orthorhombic HfTi$_{2}$Ga$_{4}$ (space group Immm), at 16 GPa / r2SCAN / a 3.038 angstrom / cell length b 3.988 angstrom / c lattice constant 17.08 angstrom / volumetric mass density 8.878 g/cc / mean NN distance 2.505 angstrom / minimum first-shell coordination distance d$_{min}$ of Hf 2.780 angstrom
monoclinic In$_{2}$HfBr$_{2}$I$_{4}$ (space group C2/m), -3% biaxial strain in the (100) plane / HSE06 / a 13.57 angstrom / cell length b 7.908 angstrom / c lattice constant 7.911 angstrom / volumetric mass density 5.114 g/cc / mean NN distance 2.887 angstrom / minimum first-shell coordination distance d$_{min}$ of Hf 2.576 angstrom
trigonal Sc$_{2}$AuGa$_{3}$ (space group P3m1) / r2SCAN / a 4.326 angstrom / c lattice constant 6.777 angstrom / volumetric mass density 7.500 g/cc / mean NN distance 2.662 angstrom / minimum first-shell coordination distance d$_{min}$ of Ga 2.564 angstrom / largest Ga–ligand distance in the first coordination shell 3.244 angstrom
monoclinic molybdenum oxydibromide (space group C2/m), +2.4% biaxial strain in the (100) plane / r²SCAN+rVV10 / a 13.61 angstrom / cell length b 3.857 angstrom / c lattice constant 6.985 angstrom / volumetric mass density 5.121 g/cc / mean NN distance 2.259 angstrom / minimum first-shell coordination distance d$_{min}$ of O 1.929 angstrom
rhombohedral MgHg$_{3}$S$_{4}$ (space group R3m) / r2SCAN / a 4.153 angstrom / c lattice constant 40.53 angstrom / volumetric mass density 6.206 g/cc / mean NN distance 2.524 angstrom / minimum first-shell coordination distance d$_{min}$ of S 2.447 angstrom / largest S–ligand distance in the first coordination shell 2.574 angstrom
InN (space group P42/mnm), -0.5% biaxial strain in the (001) plane / HSE06 / a 6.024 angstrom / c lattice constant 3.552 angstrom / volumetric mass density 6.640 g/cc / mean NN distance 2.125 angstrom / minimum first-shell coordination distance d$_{min}$ of In 2.125 angstrom / largest In–ligand distance in the first coordination shell 2.186 angstrom [lab value: unstrained InN (hexagonal, P63mc): density = 6.88 g/cm³ (298 K)]
Pb3SnSe3Te (space group Amm2), -3% biaxial strain in the (001) plane / r2SCAN / a 4.272 angstrom / cell length b 12.09 angstrom / c lattice constant 9.010 angstrom / volumetric mass density 7.883 g/cc / mean NN distance 2.997 angstrom / strain along the (001) plane normal 2.274 %
rhombohedral W$_{4}$Cr$_{9}$ (space group R-3m) / r2SCAN / a 4.721 angstrom / c lattice constant 25.99 angstrom / volumetric mass density 11.95 g/cc / mean NN distance 2.449 angstrom / minimum first-shell coordination distance d$_{min}$ of W 2.687 angstrom / largest W–ligand distance in the first coordination shell 2.953 angstrom
TiNb4 (space group C2/m), -1.6% uniaxial strain along [100] / r2SCAN / a 13.62 angstrom / cell length b 4.649 angstrom / c lattice constant 2.832 angstrom / volumetric mass density 7.854 g/cc / mean NN distance 2.803 angstrom / minimum first-shell coordination distance d$_{min}$ of Ti 2.832 angstrom
SiGeO4 (space group I-4) / HSE06 / a 5.041 angstrom / c lattice constant 7.471 angstrom / volumetric mass density 2.881 g/cc
orthorhombic chromium ditelluride (space group Pnnm) / PBEsol (remark: not the ground state) / a 5.536 angstrom / cell length b 6.515 angstrom / c lattice constant 3.847 angstrom / volumetric mass density 7.352 g/cc / mean NN distance 2.625 angstrom / minimum first-shell coordination distance d$_{min}$ of Cr 2.625 angstrom
monoclinic C$_{5}$FeS$_{5}$ (space group C2/c) / r²SCAN+rVV10 / a 13.32 angstrom / cell length b 7.454 angstrom / c lattice constant 10.70 angstrom / volumetric mass density 1.857 g/cc / mean NN distance 1.564 angstrom / conventional-cell β 111.5 deg
rhombohedral CsOsBr$_{6}$ (space group R-3m), at 1 GPa / HSE06 / a 7.139 angstrom / c lattice constant 19.29 angstrom / volumetric mass density 4.696 g/cc / mean NN distance 2.644 angstrom / minimum first-shell coordination distance d$_{min}$ of Cs 3.999 angstrom / largest Cs–ligand distance in the first coordination shell 3.999 angstrom
orthorhombic BrI (space group Cmcm), -2% biaxial strain in the (001) plane / HSE06+D3 / a 7.319 angstrom / cell length b 5.192 angstrom / c lattice constant 8.612 angstrom / volumetric mass density 4.198 g/cc / mean NN distance 2.713 angstrom / minimum first-shell coordination distance d$_{min}$ of Br 2.713 angstrom [lab value: unstrained BrI (Cmc21): density = 4.41 g/cm³ (single crystal, 293 K, experimental, not X-ray density, direct density measurement)]
tetragonal Hf$_{4}$TaC$_{5}$ (space group I4/m) / r2SCAN / a 7.272 angstrom / c lattice constant 4.598 angstrom / volumetric mass density 13.04 g/cc / mean NN distance 2.278 angstrom
orthorhombic In$_{3}$B$_{2}$As$_{5}$ (space group Imm2), +3% biaxial strain in the (100) plane / r2SCAN / a 3.811 angstrom / cell length b 19.98 angstrom / c lattice constant 5.947 angstrom / volumetric mass density 5.433 g/cc / mean NN distance 2.308 angstrom / minimum first-shell coordination distance d$_{min}$ of As 2.135 angstrom
Bi4SnTe4 (space group C2/m) / r2SCAN / a 14.99 angstrom / cell length b 4.463 angstrom / c lattice constant 11.06 angstrom / volumetric mass density 7.570 g/cc / mean NN distance 3.044 angstrom / conventional-cell β 119.7 deg [lab value: Bi4SnTe4 (trigonal): density = 8.055 g/cm³ (calculated from X-ray lattice parameters)]
rhombohedral HfTiNi$_{2}$Si$_{2}$ (space group R3m), -1% biaxial strain in the (0001) plane / HSE06 / a 3.936 angstrom / c lattice constant 19.67 angstrom / volumetric mass density 7.549 g/cc / mean NN distance 2.384 angstrom / minimum first-shell coordination distance d$_{min}$ of Ti 2.368 angstrom / largest Ti–ligand distance in the first coordination shell 2.406 angstrom
tetragonal Hf$_{2}$Ge (space group I4/mcm), +0.5% uniaxial strain along [001] / r2SCAN / a 6.589 angstrom / c lattice constant 5.321 angstrom / volumetric mass density 12.35 g/cc / mean NN distance 2.769 angstrom / minimum first-shell coordination distance d$_{min}$ of Ge 2.660 angstrom / largest Ge–ligand distance in the first coordination shell 2.823 angstrom [lab value: unstrained Hf2Ge (CuAl2 type, I4/mcm): a = 6.58, c = 5.37 Å]
Hg3Zn2Se5 (space group Cm), +3% uniaxial strain along [100] / r2SCAN / a 14.44 angstrom / cell length b 4.188 angstrom / c lattice constant 10.36 angstrom / volumetric mass density 6.951 g/cc / mean NN distance 2.534 angstrom / minimum first-shell coordination distance d$_{min}$ of Hg 2.674 angstrom
rhombohedral Li$_{4}$CuBr$_{5}$ (space group R3m) / HSE06 / a 4.119 angstrom / c lattice constant 50.48 angstrom / volumetric mass density 3.296 g/cc / mean NN distance 2.517 angstrom
trigonal TiCo$_{2}$As$_{2}$ (space group P-3m1), +1.5% uniaxial strain along [1-100] / r2SCAN / a 3.814 angstrom / c lattice constant 5.844 angstrom / volumetric mass density 7.197 g/cc / mean NN distance 2.339 angstrom / minimum first-shell coordination distance d$_{min}$ of Ti 2.636 angstrom / largest Ti–ligand distance in the first coordination shell 2.659 angstrom
tetragonal Ta$_{5}$Nb$_{2}$ (space group I4/mmm) / r2SCAN / a 3.303 angstrom / c lattice constant 23.18 angstrom / volumetric mass density 14.32 g/cc / mean NN distance 2.859 angstrom
triclinic Al$_{3}$AuO$_{6}$ (space group P-1), at 6 GPa / HSE06 / a 2.929 angstrom / cell length b 5.000 angstrom / c lattice constant 6.853 angstrom / volumetric mass density 6.390 g/cc / mean NN distance 1.814 angstrom / minimum first-shell coordination distance d$_{min}$ of Au 1.945 angstrom
monoclinic C$_{8}$H$_{2}$F$_{4}$O$_{4}$ (space group C2/m), at 4.5 GPa / HSE06+D3 / a 8.115 angstrom / cell length b 9.395 angstrom / c lattice constant 4.650 angstrom / volumetric mass density 2.230 g/cc / mean NN distance 1.238 angstrom / avg. 1NN shell distance (F site) 1.333 angstrom
tetragonal Bi$_{2}$OSe$_{2}$ (space group P4/nmm), at 2 GPa / rev-vdW-DF2 / a 4.039 angstrom / c lattice constant 14.41 angstrom / volumetric mass density 8.361 g/cc / mean NN distance 2.587 angstrom / avg. 1NN shell distance (Se site) 2.849 angstrom
Co4Pt5Cu (space group P4/mmm) / PBEsol / a 2.674 angstrom / c lattice constant 18.19 angstrom / volumetric mass density 16.28 g/cc / mean NN distance 2.611 angstrom / minimum first-shell coordination distance d$_{min}$ of Pt 2.587 angstrom / largest Pt–ligand distance in the first coordination shell 2.674 angstrom
monoclinic Rb$_{2}$Na$_{3}$Br$_{5}$ (space group C2/m) / r2SCAN / a 15.72 angstrom / cell length b 4.495 angstrom / c lattice constant 11.25 angstrom / volumetric mass density 3.265 g/cc / mean NN distance 2.999 angstrom / conventional-cell β 125.1 deg
1T-palladium diselenide, +2% uniaxial strain along [1-100] / r2SCAN / a 3.810 angstrom / c lattice constant 4.979 angstrom / volumetric mass density 7.111 g/cc / mean NN distance 2.528 angstrom / minimum first-shell coordination distance d$_{min}$ of Se 2.528 angstrom / largest Se–ligand distance in the first coordination shell 2.546 angstrom [lab value: unstrained PdSe2 (distorted pyrite-type orthorhombic, Pbca): density = 6.77 g/cm³]
monoclinic Ga$_{3}$Al$_{3}$Sb$_{2}$PAs$_{3}$ (space group Cm), -1.5% uniaxial strain along [100] / HSE06 / a 6.985 angstrom / cell length b 12.35 angstrom / c lattice constant 7.083 angstrom / volumetric mass density 4.530 g/cc / mean NN distance 2.446 angstrom / minimum first-shell coordination distance d$_{min}$ of P 2.355 angstrom
BaGa2B2O7 (space group Cmcm), -4.5% biaxial strain in the (001) plane / HSE06 / a 11.26 angstrom / cell length b 8.309 angstrom / c lattice constant 6.052 angstrom / volumetric mass density 4.814 g/cc / mean NN distance 1.615 angstrom / minimum first-shell coordination distance d$_{min}$ of Ba 2.594 angstrom [lab value: BaGa2B2O7 (Cmcm): a = 11.743, b = 8.708, c = 5.804 Å (diffraction, on the paper's own axes)]
tetragonal MnCo$_{5}$Ga$_{2}$ (space group I4/mmm) / PBEsol / a 4.016 angstrom / c lattice constant 11.27 angstrom / volumetric mass density 8.938 g/cc / mean NN distance 2.438 angstrom / minimum first-shell coordination distance d$_{min}$ of Ga 2.479 angstrom / largest Ga–ligand distance in the first coordination shell 2.483 angstrom